We ran vdW-DF3-opt2 on PbBi2CdO6 in R3 and found that its mass per unit volume is 9.03 g/cm^3 and its E_hull (compound itself excluded from the hull) is 13 meV per atom.
When clausthalite (lead selenide) is calculated with DFT (r2SCAN), the high-frequency relative permittivity is 17.59. Experimentally, it has an electronic permittivity of 22.9 (NaCl type, 300 K).
We ran r²SCAN+rVV10 on Li₃CuCl₄ in I4/mcm and found that its calculated minimum direct band gap is 1.39 eV.
We ran DFT (r2SCAN) on o'-phosphorus pentoxide in Pnma and found that its heat of formation is -2.12 eV per atom. In the lab, P4O10 (phase not stated) shows a formation enthalpy of -2984 kJ/mol (298 K, relative to white P).
When ScSb (scandium antimonide) in P6₃/mmc is calculated with DFT (r2SCAN), the mass per unit volume is 5.38 g/cm^3 and the total DOS at the Fermi energy is 0.15 per eV per atom.
When CsCN (cesium cyanide) in R3m is calculated with r²SCAN+rVV10, the electron effective mass is 0.75 m0.
We ran DFT (r2SCAN) on LiCa₂PdH₆ in Fm-3m and found that its total magnetic moment per atom is 0.00 μB per atom.
We ran DFT (r2SCAN) on Er5Ga3 in P63/mcm and found that its lowest optical phonon frequency ω_opt(Γ) is -38 1/cm and its ω_max(Γ) without LO-TO splitting is 172 1/cm.
We ran DFT (r2SCAN) on K2Mo4O13 in P6 and found that its heat of formation is -2.16 eV per atom.
When NaZn₄P₃ in R-3m is calculated with r²SCAN, of the electrons alone, at long wavelengths, the refraction index is 3.134 and the birefringence magnitude is 0.460.
When AlPO4 in Cc is calculated with DFT (r2SCAN), the high-frequency relative permittivity is 2.11. Experiment gives AlPO4 (P3221) an electronic permittivity of 2.35 (along c, optical value quoted from Weber's handbook).
When RhHgCd in P4/mmm is calculated with DFT (r2SCAN), the total magnetic moment per atom is 0.00 μB per atom.
We ran PBEsol, at 300 K with vibrations on ErMg₃ in Fm-3m and found that its vibrationally corrected PBEsol equilibrium volume at 300 K is 23.98 Å³ per atom.
When Bi₂O₃ (bismuth oxide) in Iba2 is calculated with r²SCAN+rVV10, the pressure dependence of the mean index of refraction d⟨n⟩/dP is 38.75 10⁻³ per GPa, the maximum stress-optic coefficient is 21.36 per TPa, the maximum acousto-optic figure of merit M_2 for longitudinal waves is 103.96 10⁻¹⁵ s³/kg and the maximum n⁷p²/(ρv) for Brillouin scattering is 887 10⁻⁹ m² s/kg.
We ran r²SCAN+rVV10 on Cs2HgS in P3m1 and found that its heat of formation is -0.81 eV per atom.
When CsGaI₄ (cesium tetraiodogallate) in I-4 is calculated with r²SCAN+rVV10, the pressure dependence of the mean index of refraction d⟨n⟩/dP is 100.40 10⁻³ per GPa, the maximum stress-optic coefficient is 48.51 per TPa, the maximum acousto-optic figure of merit M_2 for longitudinal waves is 205.7 10⁻¹⁵ s³/kg and the maximum n⁷p²/(ρv) for Brillouin scattering is 1047.3 10⁻⁹ m² s/kg.